Computed values

TaMoAu2 in Pmmm, No. 47 was studied in r²SCAN, where its mass density equals 16.67 g/cc, its mean nearest-neighbour distance equals 2.770 angstrom, its a-axis lattice constant equals 2.797 angstrom, its length of lattice vector b equals 4.283 angstrom, its length of lattice vector c equals 5.577 angstrom and its average of the 12 shortest interatomic distances from the Au site equals 2.873 angstrom.
LaIn2Al2 in I4/mmm was studied in r²SCAN, where its mass density equals 5.766 g/cc, its mean nearest-neighbour distance equals 2.903 angstrom, its a-axis lattice constant equals 4.535 angstrom, its length of lattice vector c equals 11.83 angstrom and its average of the 5 shortest interatomic distances from the In site equals 2.761 angstrom.
LiHSe in Ama2, No. 40 was studied in PBEsol, where its mass density equals 2.725 g/cc, its mean nearest-neighbour distance equals 1.855 angstrom, its a-axis lattice constant equals 6.378 angstrom, its length of lattice vector b equals 5.902 angstrom, its length of lattice vector c equals 5.629 angstrom and its average of the 4 shortest interatomic distances from the Li site equals 2.590 angstrom.
Within r²SCAN, SrNi2Ge in P63/mmc, No. 194 is found to have a mass density of 6.059 g/cc, a mean nearest-neighbour distance of 2.531 angstrom, an a-axis lattice constant of 4.097 angstrom, a length of lattice vector c of 10.47 angstrom and an average of the 8 shortest interatomic distances from the Sr site of 3.202 angstrom.
LaNaO2 in R-3m, No. 166 was studied in HSE06, where its mass density equals 4.030 g/cc, its mean nearest-neighbour distance equals 2.217 angstrom, its a-axis lattice constant equals 3.753 angstrom, its length of lattice vector c equals 19.65 angstrom and its average of the 2 shortest interatomic distances from the Na site equals 2.140 angstrom.
Y3ScC2 in R-3m was studied in r²SCAN, where its mass density equals 4.258 g/cc, its mean nearest-neighbour distance equals 2.405 angstrom, its a-axis lattice constant equals 7.092 angstrom, its length of lattice vector c equals 18.03 angstrom, its average bond length from Y to its 3 closest atoms equals 2.469 angstrom and its average bond length from Sc to its 3 closest atoms equals 2.335 angstrom.
Within r²SCAN, Ga5NAs4 in R3m, No. 160 is found to have a mass density of 5.386 g/cc, a mean nearest-neighbour distance of 2.299 angstrom, an a-axis lattice constant of 3.870 angstrom, a length of lattice vector c of 47.23 angstrom and a d_avg (Ga site to first-shell neighbours) of 2.363 angstrom.
Rb2PdCuCl6 in Fm-3m, No. 225 was studied in r²SCAN, where its mass density equals 3.912 g/cc, its mean nearest-neighbour distance equals 2.644 angstrom, its a-axis lattice constant equals 9.796 angstrom and its average bond length from Rb to its 12 closest atoms equals 3.463 angstrom.
Within r²SCAN, MgSnPBi in I212121, No. 24 is found to have a mass density of 5.243 g/cc, a mean nearest-neighbour distance of 2.642 angstrom, an a-axis lattice constant of 6.071 angstrom, a length of lattice vector b of 6.376 angstrom, a length of lattice vector c of 12.54 angstrom and an average of the 4 shortest interatomic distances from the Bi site of 2.867 angstrom.
Within r²SCAN, Ca2Fe4B4ON in Cmmm is found to have a mass density of 4.897 g/cc, a mean nearest-neighbour distance of 1.841 angstrom, an a-axis lattice constant of 4.843 angstrom, a length of lattice vector b of 10.87 angstrom, a length of lattice vector c of 4.854 angstrom and an average of the 4 shortest interatomic distances from the Fe site of 2.116 angstrom.
Within PBEsol, CrMo2Os6Si3 in Immm, No. 71 is found to have a mass density of 15.02 g/cc, a mean nearest-neighbour distance of 2.505 angstrom, an a-axis lattice constant of 3.991 angstrom, a length of lattice vector b of 6.993 angstrom, a length of lattice vector c of 11.64 angstrom and an average of the 14 shortest interatomic distances from the Os site of 2.808 angstrom.
Experimentally, V2CSn (P63/mmc) has a = 2.979, c = 13.444 Å. Within r²SCAN, V2CSn MAX phase in P63/mmc, No. 194 is found to have a mass density of 7.163 g/cc, a mean nearest-neighbour distance of 2.251 angstrom, an a-axis lattice constant of 3.114 angstrom, a length of lattice vector c of 12.84 angstrom and an average of the 6 shortest interatomic distances from the Sn site of 2.871 angstrom.
Cs2MgI4 in I4/mmm, No. 139 was studied in r²SCAN, where its mass density equals 4.046 g/cc, its mean nearest-neighbour distance equals 3.204 angstrom, its a-axis lattice constant equals 5.879 angstrom, its length of lattice vector c equals 18.95 angstrom and its average distance from I to the nearest atom equals 2.935 angstrom.
Hf2V3NbN6 in P-6m2, No. 187 was studied in r²SCAN, where its mass density equals 9.579 g/cc, its mean nearest-neighbour distance equals 2.137 angstrom, its a-axis lattice constant equals 2.929 angstrom, its length of lattice vector c equals 16.02 angstrom and its average of the 6 shortest interatomic distances from the V site equals 2.103 angstrom.
Within r²SCAN, AuPdIn2 in Pm, No. 6 is found to have a mass density of 11.26 g/cc, a mean nearest-neighbour distance of 2.794 angstrom, an a-axis lattice constant of 3.421 angstrom, a length of lattice vector b of 4.334 angstrom, a length of lattice vector c of 5.533 angstrom and a lattice angle β of the conventional cell of 106.6 deg.
In experiments on NiB (CrB type, Cmcm), the density is 7.13 g/cm³. Within r²SCAN, NiB in P63/mmc, No. 194 is found to have a mass density of 6.873 g/cc, a mean nearest-neighbour distance of 1.925 angstrom, an a-axis lattice constant of 3.345 angstrom, a length of lattice vector c of 3.466 angstrom and an average of the 6 shortest interatomic distances from the Ni site of 2.117 angstrom.